Simulation summary

| crystal | space group | case | functional | result | measured |
|---|---|---|---|---|---|
| KRbSrZn2Se4 | Cm | - | HSE06 | calculated minimum direct band gap 2.686 eV | - |
| Ca₄AsTe₂Cl | I4/mmm, tetragonal | on the lattice of Ca4SbTe2Cl | HSE06 | calculated minimum direct band gap 2.412 eV | - |
| Li₂TaBiO₆ | R3, rhombohedral | +1% biaxial strain in the (0001) plane | r2SCAN+rVV10 | calculated minimum direct band gap 2.296 eV | - |
| TiOsTe | F-43m, cubic | - | HSE06 | calculated minimum direct band gap 1.249 eV | - |
| In₄GaN₅ | Imm2, orthorhombic | - | HSE06 | calculated minimum direct band gap 0.806 eV | Ga0.2In0.8N (alloy, P63mc): band gap = 0.98 eV (film, 10 K, photoluminescence) |
| In3GaP3As | Amm2 | +3% biaxial strain in the (001) plane | PBEsol | calculated minimum direct band gap 0.159 eV | - |
| MgHfIrAl | F-43m, cubic | - | LDA | calculated minimum direct band gap 1.357 eV | - |
| Mg₄ZnO₅ | Immm, orthorhombic | -2% biaxial strain in the (010) plane | r2SCAN | calculated minimum direct band gap 4.551 eV | - |
| SrSnP₂O₈ | C2/m, monoclinic | - | r2SCAN | calculated minimum direct band gap 4.782 eV | - |
| ScCuOS | R-3m, rhombohedral | - | HSE06 | calculated minimum direct band gap 2.656 eV; directionally averaged hole effective mass (harmonic mean) 0.709 m₀ | - |
| Cs₂InScS₄ | P-3m1, trigonal | - | r2SCAN0 | calculated minimum direct band gap 4.031 eV | - |
| Zn₆SeTe₅ | P3m1, trigonal | - | GLLB-SC | calculated minimum direct band gap 1.298 eV | - |
| Ga₂Al₂PAs₃ | Amm2, orthorhombic | - | evGW0@r2SCAN | calculated minimum direct band gap 2.074 eV | - |
| SrAgSCl | P4/nmm, tetragonal | -2.4% uniaxial strain along [001] | AK13 | calculated minimum direct band gap 2.404 eV | - |
| Ga₃AlN₃P | R3m, rhombohedral | - | PBEsol | calculated minimum direct band gap 0.194 eV | - |
| CaMg₂P₂O₈ | P-3, trigonal | on the lattice of SrMg2P2O8 | HSE06 | calculated minimum direct band gap 6.528 eV | - |